Computed values

At the SOGGA11-X level, OSeZr (space group #129) (at the lattice parameters of ZrOS) shows a calculated band gap of 2.66 eV.
At the DFT-HSE06 level, SrNiAuGa intermetallic (space group #160) shows a lowest optical phonon frequency at Γ (imaginary shown as negative) of 71.87 1/cm.
At the DFT-HSE06 level, V3C2N (space group Immm) (+1% biaxial strain in the (001) plane) shows a lowest optical phonon frequency at Γ (imaginary shown as negative) of -176.2 1/cm.
According to rVV10, vanadium lead bromide (VPb2Br6) (space group #12) (at the lattice parameters of VPb2I6) (remark: without LO-TO splitting) has a maximum zone-center phonon frequency (no LO-TO splitting) of 214 1/cm.
According to MS0, Mg2O4Si (space group #36) (-1.2% (001) biaxial strain) has an energy relative to the unstrained structure of 3.461 meV per atom and a mean biaxial stress (tension positive) of -4.995 GPa.
According to DFT-r2SCAN, strontium calcium gold phosphide (Sr3CaAu4P4) (space group #12) has a calculated band gap of 0.00 eV.
At the PET-OMat-S (machine-learned potential) level, 2H-Ag (+2% (11-20) biaxial strain) shows a lowest optical phonon frequency at Γ (imaginary shown as negative) of 57.01 1/cm.
At the DFT-r2SCAN level, cesium zinc iodide (CsZnI3) (space group #36) (pressurized to 1.5 GPa) shows a largest Zn–ligand distance in the first coordination shell of 2.648 Å and a volume change of -12.10 %.
At the AM05 level, SrRuIrSi2 (space group I-4m2) shows an E_form of -0.79 eV per atom.
According to sX-LDA, AlLiO6Si2 (space group #21) has a calculated band gap of 6.45 eV.
Measurements on CdGa2Se4 (I-4) find a volume of 25.28 Å³/atom (diffraction). According to PET-MAD-S 1.6 (machine-learned potential), cadmium gallium selenide (CdGa2Se4) (space group #111) has an atomic volume of 26.0 Å3/atom.
At the DD-PBE0 level, Cl2PtS2 (space group #12) (+2.4% strain along the [010] axis, no transverse cell relaxation) shows a calculated band gap of 1.00 eV.
At the DFT-PBEsol level, Ba4Cu intermetallic (space group #221) (at the lattice parameters of Ba4Pt) shows a density of states N(E) averaged over approximately E_F ± 0.2 eV of 1.208 states/eV per atom, an intraband plasma frequency ω_p (isotropic average) of 2.038 eV and a direction-averaged resistivity scaling figure of merit (ρ_0λ) of 36.23 10⁻¹⁶ Ω m².
At the r2SCAN+rVV10 level, ZnGeO3 (space group R-3) (on the lattice of ZnHfO3) shows a calculated band gap of 1.62 eV.
At the DFT (LDA) level, Sc2TiSe4 (space group Cmmm) (remark: doubtful: the smearing may have much effect on the result) shows a maximum spin magnetic moment on a single atom of 0.000 μ_B.
According to TASK, ThCdNAs (space group R-3m) (-0.75% uniaxial strain along [11-20]) has a calculated minimum direct band gap of 1.421 eV.